[LAK] GaAlO3 (#161): volume per atom = 9.2 Å³/atom
[GGA-PBEsol] kalsilite (KAlSiO4) (P63): volume per atom = 14.5 Å³/atom [experiment: volume = 14.35 Å³/atom (diffraction)]
[SevenNet-l3i5+D3(BJ) (machine-learned potential)] K2Na2GeSe4 (#70): volume per atom = 30.0 Å³/atom
[DFT-LDA] Bi2TaS3 (#164), at 1 GPa: volume per atom = 20.9 Å³/atom
[GGA-PBEsol] Y2InGaO6 (#187), at 6 GPa: volume per atom = 12.7 Å³/atom
[DFT-LDA] fluorite-type tin dioxide: volume per atom = 10.7 Å³/atom [experiment: SnO2 (P42/mnm): volume = 11.92 Å³/atom (diffraction)]
[GGA-PBE] Ti3PtGe4 (#6): volume per atom = 16.7 Å³/atom
[CHGNet 0.3.0 (machine-learned potential)] TaSTe (#216): volume per atom = 26.4 Å³/atom
[revPBE] B2 rhodium aluminide: volume per atom = 13.7 Å³/atom
[Buckingham (force field)] titanium dioxide(B) (#12), +1.6% biaxial strain in the (001) plane: volume per atom = 12.2 Å³/atom [experiment: unstrained TiO2 (P42/mnm): volume = 10.39 Å³/atom (300 K, diffraction)]
[r²SCAN+rVV10] CdGeO2 (P4/nmm): volume per atom = 14.3 Å³/atom
[GGA-PBEsol] platinum digermanide (#58): volume per atom = 17.7 Å³/atom [experiment: volume = 17.39 Å³/atom (diffraction)]
[PET-MAD-S 1.6 (machine-learned potential)] Ge2Si (#44), at 2 GPa: volume per atom = 21.3 Å³/atom
[GGA-PBEsol] Nb3Pt3SnGeSi2 (Pm): volume per atom = 16.9 Å³/atom
[GGA-PBEsol] ZrCrN2 (#174) (remark: doubtful): volume per atom = 10.4 Å³/atom
[PET-OMAD-S (machine-learned potential)] AgCu5Sn2 (Pm), +0.75% uniaxial strain along [100]: volume per atom = 14.6 Å³/atom
[GGA-PBEsol] RuPt (P4/mmm): volume per atom = 14.1 Å³/atom
[GGA-PBEsol] CdMg2ZnTe4 (#111): volume per atom = 32.2 Å³/atom
[GGA-PBEsol] Mo2VN3 (#174): volume per atom = 10.0 Å³/atom
[PET-MAD-S 1.6+D3(BJ) (machine-learned potential)] Cd2STe (R3m), +1% uniaxial strain along [1-100]: volume per atom = 29.5 Å³/atom
[r²SCAN] TaNbO5 (#10): volume per atom = 13.9 Å³/atom
[GGA-PBEsol] Sr2GaNbO6 (P4/mmm): volume per atom = 12.4 Å³/atom
[GGA-PBEsol] omega-phase titanium: volume per atom = 16.4 Å³/atom [experiment: Ti (P63/mmc): volume = 17.66 Å³/atom (diffraction)]
[GGA-PBE] HfTi2N3 (#139): volume per atom = 10.4 Å³/atom